First-principles data

| Compound | Space group | Case | Theory | Remark | Result | experiment |
|---|---|---|---|---|---|---|
| Ga1 Nb1 O4 | No. 12 | biaxially strained by +4.5% in the (001) plane | r2SCAN | - | calculated band-gap energy 3.9 eV | - |
| Ge1 Se1 | No. 51 | - | rev-vdW-DF2 | - | DOS within ~0.2 eV of E<sub>F</sub> 0.150 states/eV per atom; average Fermi velocity 4.887 10⁵ m/s | - |
| As2 Co2 Zr1 | No. 164 | - | r2SCAN | doubtful: the average over energy may be far from the value at the Fermi level itself, and can even change the other way | DOS within ~0.2 eV of E<sub>F</sub> 0.831 states/eV per atom | - |
| Co1 Cu1 Nb4 Ru2 | No. 38 | - | r2SCAN | - | volume per atom 15 A^3/atom | - |
| Cl3 Si1 | No. 148 | +2.25% shear, axes [1-100] and [11-20] | r2SCAN+D3(BJ) | doubtful | m<sub>e</sub>* 1.42 m0 | - |
| Al4 C5 Zr2 | No. 166 | biaxially strained by -0.75% in the (10-10) plane | r2SCAN | - | relative change in the (10-10) interplanar spacing 0.391 % | - |
| UPdZn | P-62m | - | BEEF-vdW | not the ground state | total magnetic moment per atom 0.9 μB per atom | - |
| MgHg2S3 | Cc | +2.4% uniaxial strain along [010] | mBJ | - | calculated smallest direct gap 1.702 eV | - |
| ZrCo2Sb2 | P-3m1 | at 1.5 GPa | PBEsol | - | DOS within ~0.2 eV of E<sub>F</sub> 0.770 states/eV per atom | - |
| S2 W1 | No. 166 | - | GFN1-xTB (tight binding) | - | volume per atom 16 A^3/atom | S2 W1 (R3m): volume 17.74 Å³/atom (diffraction) |
| Ga2 Se2 Te1 | No. 109 | - | PBEsol | - | hole effective mass (harmonic mean over directions) 0.372 m0 | - |
| Ga2 O6 Pt1 Sr1 | No. 148 | - | PBEsol | - | lowest ω<sub>opt</sub>(Γ) (< 0 if imaginary) 96.15 cm-1; photon energy at which the absorption coefficient reaches 10 μm⁻¹ 4.180 eV; reflectance R at λ = 589 nm 14.96 %; RI at 589 nm 2.261; extinction coefficient k at 589 nm 0.000; RI at 193 nm 1.169 | - |
| ordered MoS<sub>0.5</sub>Se<sub>1.5</sub> | No. 31 | - | r2SCAN+D3(BJ) | - | E<sub>form</sub> -0.8 eV per atom | - |
| NiMo2Si2 | C2/m | +2% uniaxial strain along [001] | r2SCAN | - | volume per atom 13 A^3/atom | - |
| In1 Nb3 Ru4 | No. 166 | biaxially strained by +0.75% in the (0001) plane | PBEsol | - | DOS within ~0.2 eV of E<sub>F</sub> 1.039 states/eV per atom; E(ε) − E(0) 2.111 meV per atom; average in-plane normal stress (+ tensile, − compressive) 2.670 GPa | - |
| LiYbAg2Sb2 | P-3m1 | - | r2SCAN | - | volume per atom 22 A^3/atom | - |
| As1 Co2 Pd2 Sb1 | No. 99 | - | HSE06 | - | volume per atom 15 A^3/atom | - |
| Al2 Ir2 Mn1 Rh1 Zr2 | No. 115 | - | HSE06 | - | calculated band-gap energy 0.0 eV | - |
| Al2 As3 In2 P1 | No. 35 | biaxially strained by +3% in the (001) plane | PBEsol+D3(BJ) | - | volume per atom 24 A^3/atom | - |
| Ag1 In1 Mg5 | No. 123 | - | rSCAN | - | volume per atom 22 A^3/atom | - |
| Bi1 Pd2 | No. 36 | - | HSE06 | - | DOS within ~0.4 eV of E<sub>F</sub> 0.268 states/eV per atom | - |
| Al1 Co3 Ru3 | No. 160 | uniaxially strained by -2.4% along [0001] | PBEsol | not the ground state | total magnetic moment per atom 0.5 μB per atom | - |
| Ca2Sc3S6 | C2/m | - | r2SCAN | - | bulk modulus B<sub>0</sub> 67 GPa | - |
| TaMnP | Pnma | - | PBE | - | volume per atom 13 A^3/atom | - |
| Al5 Fe3 | No. 65 | - | r2SCAN | - | total magnetic moment per atom 0.6 μB per atom | - |
| S1 Sc6 Se1 Te1 | No. 8 | - | r2SCAN | - | volume per atom 21 A^3/atom | - |
| CaCoNiGe2 | P42/mmc | - | HSE06 | doubtful: it includes the strain energy of another functional's geometry | E<sub>form</sub> -0.5 eV per atom | - |
| Sn2NiF6 | P-3 | spins alternating (10-11) planes | HSE06 | - | total magnetic moment per atom 0.0 μB per atom | - |
| Te | No. 221 | - | r2SCAN | - | bulk modulus B<sub>0</sub> 55 GPa | Te (P3121): bulk modulus 24 GPa |
| Ag1 Co3 Nb2 | No. 166 | - | PBEsol | - | calculated band-gap energy 0.0 eV | - |
| Co1 Mo2 | No. 140 | - | PBEsol | - | DOS within ~0.2 eV of E<sub>F</sub> 1.052 states/eV per atom | - |
| Cr2 Hf1 N5 Ti2 | No. 160 | biaxially strained by +2.4% in the (0001) plane | HSE12 | - | volume per atom 10 A^3/atom | - |